Calculated properties

formula; symmetry; system; experiment; method; remark; result
CoNi4Si10; I4/mmm; -; -; PBE; -; formation energy per atom -0.4 eV atom⁻¹
Li6Hf2O7; C2/c; -1.2% uniaxial strain along [100]; Li6Hf2O7 (C2/c): a = 10.416, b = 5.968, c = 10.159 Å (powder X-ray diffraction, on the paper's own axes); PBE; -; "cell parameter a 10.30 angstrom; b-axis lattice constant 6.000 angstrom; unit-cell parameter c 10.20 angstrom; density ρ 5.466 g/cm³; average nearest-neighbour interatomic distance 2.001 angstrom; minimum distance from Hf to its nearest neighbors 2.031 angstrom"
Mg₂CdZnS₄ (magnesium cadmium zinc sulfide); Cm; -; -; PBE; -; harmonic mean of the directional hole effective masses 0.571 m0
In₂GaAlS₆ (indium gallium aluminum sulfide); R3; at 2 GPa; -; GW (G0W0 from PBE); -; calculated minimum vertical band gap 1.763 eV
ZnSiN2; R3m; -1.5% uniaxial strain along [11-20]; -; PBEsol; without LO-TO splitting; maximum zone-center phonon frequency (no LO-TO splitting) 1005 cm⁻¹
Ag; R-3m; -; -; LDA; -; "DOS near E_F (about ±0.2 eV) 0.279 states/eV per atom; average electron speed at the Fermi level 12.91 10⁵ m/s"
MgZn₃O₄ (magnesium zinc oxide); Amm2; -3.6% uniaxial strain along [010]; -; PBEsol; -; "longest center-to-vertex distance in the O coordination polyhedron 1.979 angstrom; mean ε_trans 1.262 %"
Ga₃YN₄ (gallium yttrium nitride); Cm; -; -; PBE; -; static k value 13
zinc-blende AlP; F-43m; -; -; r2SCAN; -; atomic volume 20 A^3/atom
W₃ReSe₈ (tungsten rhenium selenide); P6̄m2; +1.6% uniaxial strain along [11-20]; -; PBE+D3(BJ); -; "unit-cell parameter c 25.38 angstrom; density ρ 9.519 g/cm³; average nearest-neighbour interatomic distance 2.527 angstrom; minimum distance from Se to its nearest neighbors 2.516 angstrom; longest center-to-vertex distance in the Se coordination polyhedron 2.542 angstrom; mean ε_trans -0.300 %"
orthorhombic silicon disulfide; -; -; -; GW (G0W0 from PBE); -; calculated band gap E_g 4.4 eV
LiCuPbN₂ (lithium copper lead nitride); P4̄m2; at 4 GPa; -; PBEsol; -; calculated band gap E_g 0.0 eV
HfSi₄C₃Ge₂; I4̄m2; -; -; PET-OMat-S (machine-learned potential); -; atomic volume 15 A^3/atom
Rb5FeO4; Pmn21; -; -; r2SCAN; -; net magnetic moment μ 0.0 μB/atom
B27 titanium monosilicide; -; +1.2% biaxial strain in the (100) plane; "TiSi (Pnma): a = 6.55, b = 3.64, c = 4.99 Å (published cell of synthetic TiSi, on the paper's own axes); unstrained TiSi (orthorhombic, Pnma): density 4.32 g/cm³ (theoretical density)"; PBE; -; "cell parameter a 6.472 angstrom; b-axis lattice constant 3.694 angstrom; unit-cell parameter c 5.071 angstrom; density ρ 4.161 g/cm³; average nearest-neighbour interatomic distance 2.511 angstrom; minimum distance from Si to its nearest neighbors 2.429 angstrom"
Cs₂SnPbI₆ (cesium tin lead iodide); P4/mmm; -; -; PBE; doubtful: it includes the strain energy of another functional's geometry; formation energy per atom -1.1 eV atom⁻¹